Simulation summary

carbon monoxide (No. 225) by rev-vdW-DF2 => volume 8 Å³ per atom
TiTaS2Se2 (C2/m) by r²SCAN+D3(BJ) => volume 21 Å³ per atom
CdZn₃SnO₆ (No. 160) by BEEF-vdW => volume 13 Å³ per atom
C₁₂H₁₁Cl₃CoN₆ (No. 2), P = 1 GPa by r²SCAN+rVV10 => volume 11 Å³ per atom [experiment: C12H11Cl3CoN6 (P-1) at ambient pressure: volume = 11.87 Å³/atom (100 K, diffraction)]
FeIr₃ (No. 194) by r2SCAN meta-GGA (remark: not the ground state; doubtful) => volume 14 Å³ per atom
CoPdAs (No. 216) by DFT-LDA => volume 14 Å³ per atom
Hf₃Mn₂Pd (No. 123), +1% (110) biaxial strain by r2SCAN meta-GGA => volume 16 Å³ per atom
V2Ni3Pd3 (Fmmm) by MACE-MPA-0 (machine-learned potential) => volume 13 Å³ per atom
KNbSe₂ (No. 194) by MACE-MPA-0 (machine-learned potential) => volume 23 Å³ per atom [experiment: volume = 22.34 Å³/atom (diffraction)]
MnPtPdCu (No. 216) by GGA-PBEsol (remark: not the ground state) => volume 14 Å³ per atom
AuCuIn₂Pb₄ (No. 156) by BEEF-vdW => volume 29 Å³ per atom
C₂₂H₁₈B₂ (No. 14), P = 2 GPa by PET-OMat-S+D3(BJ) (machine-learned potential) (remark: doubtful: it relaxed to a cell whose proportions differ from the given one's by over 8%) => volume 8 Å³ per atom [experiment: C22H18B2 (P21/c) at ambient pressure: volume = 9.31 Å³/atom (108 K, diffraction)]
distorted-rutile niobium(IV) oxide (No. 88), P = 3 GPa by r2SCAN meta-GGA => volume 12 Å³ per atom [experiment: NbO2 (I41/a) at ambient pressure: volume = 11.59 Å³/atom (diffraction)]
Pd₄Ag₂ZnCd (No. 123) by r²SCAN+SOC => volume 16 Å³ per atom
MoRu (R-3m) by rSCAN => volume 15 Å³ per atom
NbV₂P (No. 63), -2% (001) biaxial strain by r2SCAN meta-GGA => volume 14 Å³ per atom